Simulation summary

Q: What does MACE-MPA-0 (machine-learned potential) give for orthorhombic InBAsSb (Pmm2, no. 25) (remark: without LO-TO splitting)?
A: The maximum zone-center phonon frequency (no LO-TO splitting) is 404 cm^-1.

Task: estimate the PET-OMat-S (machine-learned potential) result for rhombohedral MgNiFe4O8 (R3m, no. 160).
Answer: average volume per atom 11.0 Å^3/atom

Q: What does DFT-PBEsol give for In2PAs (P-4m2) (at 1 GPa) (remark: without LO-TO splitting)?
A: The maximum zone-center phonon frequency (no LO-TO splitting) is 306 cm^-1.

Task: estimate the RPBE result for cubic KLaZrTiO6 (F-43m, no. 216).
Answer: theoretical energy band gap 2.33 eV

Q: What does DFT-PBEsol give for Co2GeS2Se (P21) (+2.4% biaxial strain in the (010) plane, other dimensions held)?
A: The mean nearest-neighbour distance is 2.279 Å, the min. Se–1NN distance is 2.372 Å and the longest Se–X distance (X = first-shell neighbor) is 2.421 Å.

Task: estimate the MACE-MPA-0 (machine-learned potential) result for ZnSiN2 (R3m) (+1.5% biaxial strain in the (0001) plane, other dimensions held).
Answer: E(ε) − E(0) 5.878 meV per atom and avg. in-plane stress (+ = tension) 5.611 GPa

Q: What does MS2 give for a 2D form of ZrTi2SnS8 (+4% biaxial strain in its plane)?
A: The EA is 5.76 eV.

Q: What does DFT-PBE give for Cd2SeSO8 (Pm)?
A: The min. O–1NN distance is 1.473 Å and the longest O–X distance (X = first-shell neighbor) is 1.691 Å.

Q: What does DFT-PBE give for trigonal InAl2P3 (P3m1, no. 156)?
A: The minimum optical phonon frequency ω_min at the Γ point (imaginary modes negative) is 64.95 cm^-1, the ⟨ε∞⟩ is 8.931 and the mean long-wavelength refractive index is 2.989.

Q: What does DFT (LDA) give for graphite (carbon) (P63/mmc, no. 194) (+2% biaxial strain in the (0001) plane)?
A: The average volume per atom is 8.9 Å^3/atom.
In experiments on unstrained C (P63/mmc), the volume is 8.82 Å³/atom (diffraction).

Task: estimate the DFT-HSE06 result for Cu2InAlO4 (P-3m1).
Answer: theoretical energy band gap 1.94 eV

Task: estimate the DFT-PBEsol result for orthorhombic barium monosilicide (BaSi) (Cmcm, no. 63) (+3% biaxial strain in the (001) plane).
Answer: average volume per atom 31.9 Å^3/atom
Measurements on unstrained BaSi (Cmcm) find a volume of 30.97 Å³/atom (diffraction).